Simulation summary

TmSb [Fm-3m] | GGA-PBEsol | mass density 8.420 g/cm³ | average nearest-neighbour interatomic distance 3.060 Å | unit-cell parameter a 6.121 Å | mean Sb-site bond distance (CN = 6) 3.060 Å; vs experimental value: a = 6.083 Å (NaCl type)
ScVZn₂ [P4/mmm, #123] | GGA-PBEsol | near-Fermi-level density of states (DOS, window half-width ≈ 0.2 eV) 0.859 states/eV per atom | average vF 2.039 10⁵ m/s | electron spin polarization in an energy window around EF -15.37 % | largest on-site spin moment 1.348 μB
CsHoMnSe₃ [Cmcm, #63] | GGA-PBE | cell volume per atom 31.4 Å^3/atom
antifluorite K₂O, under uniaxial strain of -1.6% in the [111] direction | GGA-PBEsol | static relative permittivity 8.6; vs experimental value: unstrained K2O (Fm-3m): static permittivity = 16 (at 450 MHz)
CrTaS₄ [Cmmm, #65] | GGA-PBEsol | unit-cell parameter a 7.998 Å | b-axis lattice constant 8.158 Å | lattice parameter c 3.386 Å | mass density 5.429 g/cm³ | average nearest-neighbour interatomic distance 2.338 Å | minimum distance from Cr to its nearest neighbors 2.294 Å
YSc₄InN₆ [Cm, #8], under +2.4% shear between [010] and [001] | GGA-PBEsol (remark: doubtful) | static relative permittivity 57.3
Sn7Ge [P-43m] | GGA-PBE | unit-cell parameter a 6.548 Å | mass density 5.344 g/cm³ | average nearest-neighbour interatomic distance 2.789 Å | minimum distance from Sn to its nearest neighbors 2.742 Å | longest center-to-vertex distance in the Sn coordination polyhedron 2.868 Å
Mg₂CdIn₂SiO₈ [Cm, #8] | PBE0@PBE | theoretical smallest valence-to-conduction band gap at the same k-point 3.742 eV
WMoS4 [P-6m2], +2% uniaxial strain along [1-100] | PBE0@PBE | theoretical smallest valence-to-conduction band gap at the same k-point 2.817 eV; vs experimental value: unstrained Mo0.5W0.5S2 (alloy, 2H, P63/mmc): smallest direct gap = 1.94 eV (80 K, reflectance spectroscopy)
Cs2Ge2Cl3Br3 [Cm], at 0.5 GPa | GGA-PBEsol | hole effective mass mh* harmonically averaged over directions 0.063 m_e
HfSnCl₈ [P2, #3], under uniaxial strain of -1.5% in the [100] direction | PET-MAD-S 1.6+D3(BJ) (machine-learned potential) | cell volume per atom 26.8 Å^3/atom
NiTi₂S₂Se₂ [Cm, #8] | PET-OMat-S (machine-learned potential) | enthalpy of formation -1.03 eV per atom